First-principles data

Crystal, Space group, Case, Theory, Remark, Result, measured
cubic plumbous fluoride, Fm-3m, -2.4% (001) biaxial strain, vdW-DF, -, volume 18.3 Å³ per atom, unstrained PbF2 (Fm-3m): volume = 18.02 Å³/atom (diffraction)
tetragonal LaScIn6, P4/mmm, +1.2% (001) biaxial strain, SevenNet-l3i5 (machine-learned potential), -, "energy relative to the unstrained cell 1.171 meV/atom; mean in-plane stress, positive in tension 0.606 GPa", -
trigonal KEuPt2As2, P-3m1, -, PET-OMat-S (machine-learned potential), -, elastic constant C44 14.87 GPa, -
monoclinic Sn4SSeTe2, P2/m, +3% (001) biaxial strain, rev-vdW-DF2, -, volume 31.0 Å³ per atom, -
orthorhombic SnGeO4, Pmn21, uniaxial [100] strain of +1.5%, revPBE+D3, -, hole mass (harmonic mean over directions) 1.545 m_e, -
orthorhombic InZnVO4, P2221, -, PBE+U, -, lattice constant a 6.251 Å; lattice constant b 6.252 Å; lattice constant c 8.757 Å, -
gamma-titanium monoaluminide, -, +2.4% (100) biaxial strain, DFT (LDA), -, "density of states within about 0.2 eV of the Fermi level 0.889 states/eV per atom; mean Fermi velocity 3.790 10⁵ m/s; energy relative to the unstrained cell 12.57 meV/atom; mean in-plane stress, positive in tension 5.241 GPa", -
AsTe, Fm-3m, +2.4% uniaxial strain along [111], DFT-PBE, -, volume 26.1 Å³ per atom, -
hexagonal molybdenum mononitride, P63/mmc, -, vdW-DF-cx, doubtful: it includes the strain energy of another functional's geometry, energy relative to the P63mc structure 10.10 meV/atom, -
cubic barium boride, Pm-3m, +1.5% (111) biaxial strain, PET-OMat-S (machine-learned potential), -, volume 11.4 Å³ per atom, unstrained BaB6 (Pm-3m): volume = 11.11 Å³/atom (diffraction)
tetragonal Ge2CO2, I-4m2, +0.5% (001) biaxial strain, SevenNet-l3i5+D3(BJ) (machine-learned potential), doubtful: it relaxed to a cell whose proportions differ from the given one's by over 8%, lowest optical phonon at the zone centre (negative if imaginary) 145.0 cm⁻¹, -
rhombohedral Al8AsP3Sb4, R3m, at p = 1.5 GPa, PBE0@PBE, -, theoretical smallest direct gap 1.670 eV, -
bcc caesium, -, -, DFT-PBE, -, Young's modulus (Hill average) 1.69 GPa; Poisson's ratio (Hill average) 0.360, "Young's modulus = 1.69 GPa (bcc), Poisson's ratio = 0.295 (bcc, 298 K)"
orthorhombic NaLaHf2O6, Amm2, -, DFT-r2SCAN, doubtful: it includes the strain energy of another functional's geometry, formation energy -3.60 eV per atom, -
tetragonal GeMgSeTe, P4/mmm, -, DFT-PBEsol, -, density 5.402 g/cm³; mean distance to the nearest neighbour 2.836 Å; lattice constant a 4.056 Å; lattice constant c 5.673 Å; mean distance from the Ge site to its 6 nearest neighbours 2.857 Å, -
alpha-lithium aluminium oxide, -, +0.75% (0001) biaxial strain, GW (G₀W₀@PBE), -, theoretical smallest direct gap 9.185 eV, -
hcp zirconium, -, -2.4% (0001) biaxial strain, DFT-r2SCAN, -, lowest optical phonon at the zone centre (negative if imaginary) 82.65 cm⁻¹, -
trigonal MgHg2S2Se, P3m1, -, DFT-PBE, -, density 5.866 g/cm³; mean distance to the nearest neighbour 2.564 Å; lattice constant a 4.240 Å; lattice constant c 20.68 Å; mean distance from the Hg site to its 4 nearest neighbours 2.615 Å, -
trigonal CdZrCSe, P3m1, -, DFT-PBE, -, electron effective mass 3.57 electron masses, -
BaSnO2, P4mm, -, rev-vdW-DF2, without LO-TO splitting, highest zone-center phonon 316 cm⁻¹, -
trigonal Cu2GaAlO4, P-3m1, -, optB86b-vdW, -, electron effective mass 0.55 electron masses, -
orthorhombic HfIr3Rh3As4, Amm2, +1% (100) biaxial strain, MACE-MPA-0 (machine-learned potential), -, volume 16.0 Å³ per atom, -
tetragonal SmLa, P4/mmm, -, SevenNet-0 (machine-learned potential), without LO-TO splitting, highest zone-center phonon 67 cm⁻¹, -
rhombohedral SrMgO2, R-3m, at p = 4 GPa, PET-MAD-S 1.6 (machine-learned potential), -, volume 12.6 Å³ per atom, -